We ran CAM-B3LYP on InNbO₄ [P2/c, #13] (strained +3% in shear between [100] and [010]) and found that its calculated smallest valence-to-conduction band gap at the same k-point is 8.209 eV, its strain energy Es is 1.998 meV/atom and its tangential stress is 1.781 GPa.
We ran LDA on CrB₃ [R3̄m, #166] (remark: doubtful: the average over energy may be far from the value at the Fermi level itself, and can even change the other way) and found that its mean density of states in a window of roughly ±0.2 eV centred on EF is 0.170 states/eV per atom.
When BeO [P4₂/mnm, #136] (-1.2% biaxial strain parallel to (100)) is calculated with RS-DDH, the calculated bandgap is 10.75 eV. Measurements on unstrained BeO (wurtzite, P63mc) find a band gap of 10.6 eV.
We ran GGA-PBEsol on Mg₂GeO₄ [P3̄m1, #164] and found that its directionally averaged hole effective mass (harmonic mean) is 5.399 m_e, its G_VRH is 62.77 GPa, its aggregate Young's modulus Y (VRH) is 158.9 GPa, its elastic constant C11 is 170.5 GPa and its elastic constant C12 is 71.90 GPa. In experiments on Mg2GeO4 (spinel, Fd-3m), the shear modulus is 110 GPa (single crystal, 298 K).
When PdTe₂Se₃ [Pm, #6] is calculated with v2-sregTM, the mean density of states in a window of roughly ±0.4 eV centred on EF is 0.366 states/eV per atom.
We ran GGA-PBEsol on Sc5GaN6 [P2/m] and found that its incompressibility is 212 GPa.
When TaMoRu₄Rh₂ [P4/mmm, #123] is calculated with GGA-PBEsol, the lowest zone-center optical phonon frequency (negative if imaginary) is 125.2 1/cm, the phonon-limited basal-plane resistivity at 300 K is 14.50 micro-ohm cm, the 300 K lattice-scattering resistivity along c is 13.65 micro-ohm cm, the electron-phonon coupling strength λ is 0.552 and the electron mean free path at 300 K is 6.541 nm.
We ran vdW-DF-cx on dreyerite (BiVO₄) and found that its lowest zone-center optical phonon frequency (negative if imaginary) is 49.97 1/cm.
We ran r²SCAN on Cd2Be2S3Se [Amm2] (at 10 GPa) and found that its length of lattice vector a is 3.574 Å, its b is 7.227 Å, its lattice parameter c is 11.13 Å, its density ρ is 4.830 g/cm³, its nearest-neighbor distance averaged over all atoms is 2.182 Å and its shortest S nearest-neighbour distance is 2.074 Å.
When CaLu₂O₄ [Fd3̄m, #227] is calculated with HSE06+BSE, the n at 589 nm including e–h interaction is 1.942.
We ran GGA-PBEsol on ordered MgTe₀.₅S₀.₅ [Pm, #6] and found that its formation energy per atom is -1.10 eV per atom.
We ran GGA-PBEsol on Ba2In2O5 [P4/mmm] and found that its incompressibility is 105 GPa.